DFT results

[r2SCAN] PbSc3C in #221: calculated band gap = 0.0 eV
[PBEsol] WOBr3 in Immm: E_form = -1.0 eV/atom [measured: WOBr3 (phase not stated): formation enthalpy = -527 kJ/mol, or -1.09 eV/atom (single crystal)]
[HSE06 with spin-orbit coupling] scandium oxyiodide (ScOI) in #129: calculated band gap = 3.0 eV
[HSE06] CsSrI3 in Cmcm: calculated band gap = 4.8 eV
[r2SCAN] ScZnON in #156: mass density = 5.05 g/cc, E_compound − E_competing phases = -3 meV per atom, cohesive energy = 5.27 eV/atom
[HSE06] TlLiK2F6 in #225: calculated minimum direct band gap = 5.55 eV
[HSE06+D3] AlBr3 in R-3: calculated band gap = 5.1 eV
[r2SCAN] OsTcNb2 in #225: phonon-limited resistivity at 300 K along the most conductive direction (r2SCAN) = 28.56 uOhm cm
[r2SCAN+rVV10] Ta2SnBa3O9 in #176: net magnetic moment μ = 0.0 Bohr magnetons per atom
[DD-RSH-CAM with spin-orbit coupling] InAlN2 in Pna21: calculated band gap = 3.2 eV [measured: Al0.5In0.5N (alloy, wurtzite, P63mc): optical gap = 2.56 eV (film, sputtered on sapphire, degenerate n-type 10^20-10^21 cm-3, Burstein-Moss shifted)]
[r2SCAN] gallium arsenate (GaAsO4) in #82: calculated minimum direct band gap = 4.77 eV
[derived from HSE06 and from r2SCAN's bands fitted to HSE06's (with spin-orbit coupling)] AlSrSiH in #156: calculated band-gap energy (incl. SOC) = 1.12 eV [measured: band gap = 0.63 eV (powder, optical absorption)]
[phonons alone in r2SCAN, at 300 K] VNaB4 in #191: mean free path of conduction electrons at 300 K with the r2SCAN meta-GGA = 38.1 nm
[r2SCAN+rVV10] TlKGe in #194: mass density = 5.41 g/cc, E_compound − E_competing phases = 113 meV per atom, cohesive energy = 2.52 eV/atom, N(EF) = 0.04 per eV per atom
[r2SCAN, from the optical spectrum] Al2Tc3MoB4 in #38, wavelength: 633, thickness: 10: free-carrier plasma frequency ωp = 3.14 eV
[r2SCAN] LuIr3B2 in P6/mmm: E_form = -0.7 eV/atom
[PET-OMAD, quasi-harmonic to first order (on a structure that the potential relaxed and DFT didn't)] TaSb in #191: αL (directional avg., 300 K, ML potential) = 7.8 ppm/°C, mean αL (ML potential, 300–1000 K) = 8.1 ppm/°C, mean Grüneisen constant at 300 K using a machine-learned force field = 1.77, a-axis CTE at 300 K (MLIP) = 4.9 ppm/°C, linear thermal expansion coefficient along the b axis at 300 K from a machine-learned potential = 4.9 ppm/°C, axial thermal expansivity (1/c)(dc/dT) at 300 K from an ML potential = 13.8 ppm/°C
[r2SCAN] TiScN2 in #227: lowest plasma energy Ep over electric-field directions = 5.04 eV, planar-surface αs = 44 %, luminous transmittance in daylight (200 nm film) = 1 %, ωp,mid/ωp,max (principal values) = 1
[PBEsol] HfMgH4 in #166: E_form = -0.4 eV/atom
[r2SCAN+rVV10] potassium hexafluoroarsenate (KAsF6) in #156: E_form = -2.7 eV/atom
[r2SCAN] GaAlCl4 in Pnna: E_form = -1.5 eV/atom
[r2SCAN] Ti3Ba4GeO12 in #160: hydrostatic piezoelectric strain constant = 33.7 pC/N, algebraically smallest principal piezoelectric strain constant under a polar-axis field = 8.1 pC/N, maximum shear-mode piezoelectric charge coefficient = 234.9 pC/N, max. thickness-shear k² = 64.2 %
[r2SCAN+rVV10] Mo2O6·H2O in P-1: E_form = -1.8 eV/atom
[r2SCAN] Zr2Hf2S3 in #164, wavelength: 633, thickness: 10: planar-surface αs = 50 %, VLT of a 10 nm film = 22 %, hyperbolic bandwidth = 0.00 eV
[TASK] HgLi2O2 in #139: excess of the minimum direct energy gap over Eg (DFT, TASK functional) = 0.67 eV
[PBEsol] CuY2Si3 in #44: square-wire resistivity ρ (w = 8 nm, T = 300 K) = 39.0 uOhm cm
[r2SCAN+rVV10] InBiSe2I in #160: volume per atom = 33 Å³/atom
[r2SCAN] Zn2GeSe4 in #82: Fröhlich polaron coupling constant αe of conduction-band electrons = 0.38, electron Fröhlich polaron binding energy E_pol = 10.5 meV, Fröhlich coupling constant for holes = 0.73, large hole polaron binding energy = 20.1 meV, average energy of the polar LO modes = 27 meV, high-frequency dielectric constant ε∞ used in the polaron model = 7.18
[optB86b-vdW] SnICl in #62: E_form = -0.9 eV/atom
[r2SCAN+rVV10] Ga2PdBr8 in #12: electric field gradient Vzz at the Br site = 45.53 10²¹ V/m², field-gradient asymmetry (Vxx − Vyy)/Vzz at the Br nucleus = 0.00, nuclear quadrupole resonance frequency of ⁷⁹Br = 169.93 MHz, ⁷⁹Br quadrupolar coupling constant CQ = 339.86 MHz
[HSE06, of the electrons alone, at long wavelengths] cubic lithium bismuthide: birefringence Δn = 0.000, refractive index n = 3.300
[r2SCAN+rVV10] B2 ScRu in Pm-3m: volume per atom = 16 Å³/atom [measured: volume = 16.43 Å³/atom (diffraction)]